formula; space group; system; theory; remark; result; measured
K2YRuO6; Fm-3m; -; r2SCAN meta-GGA; -; "crystal density 4.354 g/cm^3; mean nearest-neighbor separation 2.121 Å; length of lattice vector a 8.220 Å; ⟨d⟩ from the Y site to its 6 NNs 2.232 Å"; -
MgZnO2; P4/nmm; at 3 GPa; rSCAN; -; computed electronic band gap 2.80 eV; Mg0.5Zn0.5O (alloy): band gap = 4.5 eV (film, metastable solid solution)
Be2CdZnTe4; I-4; -; r2SCAN meta-GGA; without LO-TO splitting; top zone-centre optical mode 456 1/cm; -
HfGeTe; P4/nmm; -; r2SCAN meta-GGA; doubtful: it includes the strain energy of another functional's geometry; formation energy -0.72 eV per atom; -
LaYSe3; Pnma; -; GGA-PBEsol; -; "hole effective mass (harmonic mean over directions) 0.388 m_0; Voigt–Reuss–Hill shear modulus 23.33 GPa; Young's modulus E in the Hill approximation 61.65 GPa; Poisson's ratio (Voigt–Reuss–Hill average) 0.321; polycrystalline longitudinal sound velocity 3.960 km/s"; -
Mo4ZrN4; I4/m; -; TM; -; computed electronic band gap 0.00 eV; -
ZnIn3PTe3Se; P1; -; HSE06 hybrid DFT; -; average distance from Se to its 3 nearest neighbors 2.584 Å; -
NaAlP2SeS5; P1; -; r2SCAN+D3(BJ); doubtful; hole effective mass (harmonic mean over directions) 1.404 m_0; -
ScTlSSe; P-6m2; -; r2SCAN meta-GGA; -; cell volume per atom 24.6 Å^3/atom; -
Lu2OSeF2; R-3m; -; HSE06 hybrid DFT; -; cell volume per atom 14.9 Å^3/atom; -
ZrWGe2Si2; C2/m; -; r2SCAN meta-GGA; -; "electronic DOS in a window of about ±0.2 eV centered on the Fermi energy 0.289 states/eV per atom; direction-averaged ωp 5.021 eV; orientationally averaged ρλ figure of merit 15.61 10⁻¹⁶ Ω m²"; -
Cu2GaBTe4; I-4; ε_[100] = -1%, uniaxial; B3PW91; -; computed Eg^dir 2.094 eV; -
Mo2MnVPt4; Cmmm; -; PET-OMat-S (machine-learned potential); -; formation energy -0.35 eV per atom; -
LiCu2Si; Fm-3m; -; WC; -; "electronic DOS in a window of about ±0.2 eV centered on the Fermi energy 0.224 states/eV per atom; average Fermi velocity 10.65 10⁵ m/s"; -
AgAlS2; P-4m2; at 1 GPa; r2SCANh; -; computed Eg^dir 2.804 eV; AgAlS2 (I-42d) at ambient pressure: band gap = 3.13 eV (single crystal, room-temperature gap)
SbN9; R-3; at a pressure of 8 GPa; HSE06+D3(BJ); -; cell volume per atom 11.6 Å^3/atom; -